Experimentally, AlIrU (P-62m) has a saturation moment per atom of 0.32 μB (magnetization). With r2SCAN, we obtain for AlIrU (space group P-62m, No. 189) a magnetization M of 0.00 μ_B/atom.
With r2SCAN, we obtain for the (100) surface plane of AgAl4InTe8 (space group C2, No. 5) a γ_surf of 0.35 J/m^2.